PET-OMat-S (machine-learned potential) gives GeO6Si2 in C222, no. 21 (+1.6% uniaxial strain along [001]) a volume of 14.9 Å³/atom.
DFT-PBEsol gives LaP2Pd2 in I4/mmm, no. 139 (+3.6% biaxial strain in the (001) plane) a volume of 17.7 Å³/atom.
DFT-PBE predicts that NbO6Pb2Sc in Amm2, no. 38 (-3% biaxial strain in the (100) plane) has a volume of 13.8 Å³/atom.
DFT-PBEsol predicts that Pb2SeSO6 in Pm (-2% biaxial strain in the (010) plane) has a volume of 14.6 Å³/atom.
LAK gives O3SnSr in R-3, no. 148 (-3% uniaxial strain along [0001]) a volume of 14.7 Å³/atom. When unstrained O3SnSr (Pnma) is measured, the volume is 13.07 Å³/atom (diffraction).
DFT-PBE gives CoDySi in Pnma, no. 62 a volume of 16.4 Å³/atom. In experiments on it, the volume is 16.86 Å³/atom (diffraction).
PW91 gives O6Pb2SnTi in Amm2, no. 38 a volume of 14.8 Å³/atom.
DFT-PBEsol gives SnSi2O6 in C222 a volume of 16.3 Å³/atom.
PET-MAD-S 1.6 (machine-learned potential) gives In3Ga2Al3P8 in Cm (+1.5% biaxial strain in the (001) plane) a volume of 22.8 Å³/atom.
WC predicts that Ag2O2Pd in Immm, no. 71 (at 8 GPa) has a volume of 12.6 Å³/atom. Experimentally, Ag2O2Pd (Immm) at ambient pressure has a volume of 13.56 Å³/atom (diffraction).
PET-OMat-S (machine-learned potential) predicts that CMoTi in P3m1, no. 156 (+1.2% biaxial strain in the (10-10) plane) (remark: doubtful: the cells may differ in a second way, such as a distortion that only some of them made, so their differences needn't come from the stated change) has a volume of 12.9 Å³/atom.
PET-OMAD-S (machine-learned potential) predicts that Mg4SnGeSi2N8 in P1 (+0.75% uniaxial strain along [100]) has a volume of 11.7 Å³/atom.